Calculations on a neutral Zn vacancy (3-fold site) in Sr3Pt4Zn4 (space group Immm) (33-atom cell, from the pure elements) with PET-MAD-S 1.6 (machine-learned potential) yield a formation energy of 1.44 eV.

Calculations on Hg substituting for Al in delafossite AgAlO2 (space group R-3m) (1 in 7) with HSE06 yield a computed widest gap in the density of states around E_F of 2.021 eV, a computed energy of the lowest unoccupied state relative to the highest occupied state of 0.000 eV, a net magnetic moment of the simulation cell (spin only) of 1 Bohr magnetons and a largest local magnetic moment (spin contribution) of 0.127 Bohr magnetons. As measured, undoped AgAlO2 (3-layer polytype, R-3m) has a band gap of 3.2 eV (powder, diffuse reflectance).

With PET-OMAD-S (machine-learned potential), we obtain for La2YSbP (space group Pmc21) a bulk modulus K of 60 GPa.

Calculations on Sn4CdTe5 (space group #79) with r2SCAN (remark: doubtful: it includes the strain energy of another functional's geometry) yield an E_form of -0.28 eV/atom.

With r2SCAN, we obtain for the (11-20) face of GaZnAsS (space group #160) (17.6 Å thick) a surface energy of 0.59 J/m2.

Calculations on a neutral native O interstitial in RbCsHOCl (space group #8) (30 atoms per supercell, pure elements as reference) with r2SCAN yield a formation energy of 0.58 eV.

With AM05, we obtain for the (101) face of Zn5Zr4Ca (space group #123) (9.9 Å thick) (remark: doubtful: it includes the strain energy of another functional's geometry) a surface energy of 1.95 J/m2.

Calculations on ordered ZnTe0.75Se0.25 (space group #107) with HSE06 (remark: doubtful: it includes the strain energy of another functional's geometry) yield a mixing enthalpy with respect to P4/nmm ZnTe and P4/nmm ZnSe of 3.885 meV atom⁻¹.

Calculations on AlCo2Fe2 (space group #166) with PBEsol yield an E_form of -0.24 eV/atom.

With PBEsol, we obtain for the (11-20) face of Zr2B (space group #160) (7.9 Å thick) (remark: doubtful: the cells may differ in a second way, such as a distortion that only some of them made, so their differences needn't come from the stated change) a surface energy of 2.23 J/m2.

With PBEsol+U, we obtain for LiZnCdGaSe4 (space group I-4) a conduction-band effective mass of 0.15 mₑ.

Calculations on a neutral Rh vacancy (site 2 of 3) in La2Rh4AuAs3 (space group P-4m2) (30-atom cell) with r2SCAN+SOC yield a DOS within ~0.4 eV of E_F of 0.546 states/eV per atom.

Calculations on V5RuFe4 (space group P4/mmm) with PBEsol yield a minimum optical phonon frequency ω_min at the Γ point (imaginary modes negative) of 67.05 cm-1.

Calculations on a W-on-Sn substitution in alpha-PbO2-type SnO2 (space group #60) (1-in-8 replacement) with PBEsol (remark: doubtful: the cell isn't fully relaxed) yield a net magnetic moment of the simulation cell (spin only) of 1.393 Bohr magnetons and a largest local magnetic moment (spin contribution) of 0.556 Bohr magnetons.

With r2SCAN, we obtain for a neutral O vacancy defect (5-fold site) in TcNa4O5 (space group #79) (30-atom supercell) a DOS within ~0.4 eV of E_F of 0.460 states/eV per atom.

With r2SCAN+SOC, we obtain for Nb substituting for Ti (site 3 of 3) in HfTi3Al2C2 (space group P3m1) (1 in 12) a substitution energy of 0.23 eV.